At the MACE-MPA-0 (machine-learned potential) level, VCu2RbS4 (Ama2) shows a minimum optical phonon frequency ω_min at the Γ point (imaginary modes negative) of 38.76 cm^-1.
According to vdW-DF3-opt2, TaN (P-62m) (at 6 GPa) has a mean atomic volume of 11.2 Å³ per atom. In experiments on TaN (P-62m) at ambient pressure, the volume is 11.34 Å³/atom (diffraction).
According to r2SCAN, Hg3CdTe4 (I-42m) has a mean atomic volume of 35.4 Å³ per atom.
According to B1WC, Fe3Ru3TiHf2Ge3 (Imm2) has a calculated smallest valence-to-conduction band gap at the same k-point of 1.120 eV.
At the HSE06 level, Mg2STe (R3m) (biaxial ε∥ = +1.5%, (0001) plane) shows a calculated smallest valence-to-conduction band gap at the same k-point of 2.395 eV.
According to HSE06, InTi7N2 (Fm-3m) (remark: doubtful: it includes the strain energy of another functional's geometry) has a ΔHf of -0.87 eV atom⁻¹.
According to PBEsol, RhIn2 (Fm-3m) has a calculated electronic band gap of 0.00 eV.
At the PBEsol level, K2SCl6 (C2/m) shows a B0 of 16 GPa.
At the HSE06 level, Cs2PtP2 (Cmcm) shows a calculated smallest valence-to-conduction band gap at the same k-point of 1.908 eV.
According to HISS, NiC2N2SeS (Cm) (-1.5% uniaxial strain parallel to [010]) has a calculated electronic band gap of 2.92 eV.
At the HSE06 level, AgK2SbO4 (I-4) (biaxial ε∥ = -2%, (001) plane) shows a calculated electronic band gap of 2.54 eV.
According to HSE06, PbSr2O4 (Pbam) has a mean atomic volume of 15.6 Å³ per atom. Experimentally, it has a volume of 15.47 Å³/atom (diffraction).
According to evGW0@r²SCAN, GaInSc2N4 (P4mm) has a calculated electronic band gap of 1.66 eV.
According to r²SCAN+D3(BJ), CdZnSr4P2As2 (Pm) has a harmonic average of the effective mass of holes over crystal directions of 0.207 m_0 and a max. Γ phonon freq. (computed cell) of 353.6 cm^-1.
At the r2SCAN level, TiCuAl2 (P4/mmm) shows an average DOS within approximately ±0.2 eV of the Fermi level of 0.436 states/eV per atom, a mean Fermi speed of 4.892 10⁵ m/s, a polycrystalline shear modulus in the Voigt-Reuss-Hill approximation of 83.43 GPa, a VRH Young's modulus of 205.2 GPa, a C11 of 216.6 GPa and a C12 of 78.64 GPa.
According to PET-OMat-S (machine-learned potential), NiRu3Ti2 (R-3m) (remark: without LO-TO splitting) has a maximum zone-center phonon frequency (no LO-TO splitting) of 345 cm^-1.
At the MACE-MPA-0 (machine-learned potential) level, Ti4NbC4 (I4/m) shows a mean atomic volume of 11.5 Å³ per atom.
According to PBEsol+U, OsBaAsO6 (P312) (remark: not the ground state) has a net magnetic moment μ of 0.28 μB per atom.
According to PET-OMat-S (machine-learned potential), SnCaTe2 (R-3m) has a C44 of 32.54 GPa, a Poisson's ratio from the Hill-averaged bulk and shear moduli of 0.250, a vL (polycrystal) of 3.610 km/s, an isotropic aggregate VS of 2.085 km/s and a θD^el of 214.1 K.
At the HSE06 level, AuTi7 (P4/mmm) shows a calculated electronic band gap of 0.00 eV.
At the r2SCAN level, Ca2Mg3Pd (R-3m) shows a phonon-induced electrical resistivity parallel to the basal plane at 300 K of 13.67 micro-ohm cm, a 300 K lattice-scattering resistivity along c of 13.76 micro-ohm cm, an electron-phonon coupling parameter of 0.277 and an average distance an electron travels between collisions at 300 K of 11.06 nm.
At the HSE06 level, La4Ag3Zn (P4/mmm) shows a minimum optical phonon frequency ω_min at the Γ point (imaginary modes negative) of 38.70 cm^-1.
At the GLLB-SC level, MgHgZnS3 (P3m1) shows a calculated smallest valence-to-conduction band gap at the same k-point of 1.951 eV.
At the LDA+U level, Mg4S3Te (R3m) shows a mean atomic volume of 24.3 Å³ per atom.
According to r2SCAN, PbZnAsSb (Cc) (same cell size and shape as ZnSnAsSb) has a minimum optical phonon frequency ω_min at the Γ point (imaginary modes negative) of 37.35 cm^-1.
At the HSE12 level, Hg2Cd3Se5 (I-4m2) (-2% uniaxial strain parallel to [100]) shows a mean atomic volume of 28.8 Å³ per atom.
At the PET-OMat-S (machine-learned potential) level, wurtzite CdSe (P63mc) shows a lattice thermal conductivity (κxx + κyy + κzz)/3 at 300 K of 8.494 W/m·K, a κph(300 K) perpendicular to the c axis of 8.021 W/m·K, a c-axis phonon thermal conductivity κph at T = 300 K of 9.439 W/m·K and a direction-averaged lattice contribution to the thermal conductivity at 300 K with every element isotopically pure of 8.675 W/m·K. When CdSe (P63mc) is measured, the thermal conductivity is 9 W/(m K) (295 K), the thermal conductivity is 6.2 W/(m K) (hexagonal, point group 6mm, single crystal, in the basal plane, 293 K) and the thermal conductivity is 6.9 W/(m K) (hexagonal, single crystal, along c).
According to PBEsol, Ca2KRbP2 (P4mm) has a minimum optical phonon frequency ω_min at the Γ point (imaginary modes negative) of 50.84 cm^-1, an orientationally averaged electronic relative permittivity εr,∞ of 5.604 and a n_avg (long-wavelength limit, mean over directions) of 2.367.
According to BEEF-vdW, TaNbSi2C4 (P3m1) has an average DOS within approximately ±0.2 eV of the Fermi level of 0.390 states/eV per atom.
According to PET-OMat-S (machine-learned potential), AgPtCd6 (Amm2) has a polycrystalline shear modulus in the Voigt-Reuss-Hill approximation of 21.39 GPa, a VRH Young's modulus of 58.20 GPa, a Poisson's ratio from the Hill-averaged bulk and shear moduli of 0.360, a vL (polycrystal) of 3.214 km/s, an isotropic aggregate VS of 1.501 km/s and a θD^el of 181.3 K.
According to HSEsol, InCuZr (F-43m) has a Poisson's ratio from the Hill-averaged bulk and shear moduli of 0.263, a vL (polycrystal) of 5.113 km/s, an isotropic aggregate VS of 2.899 km/s and a θD^el of 357.6 K.
According to r2SCAN, CuPd3Pt2 (P4/mmm) has a mean atomic volume of 14.5 Å³ per atom.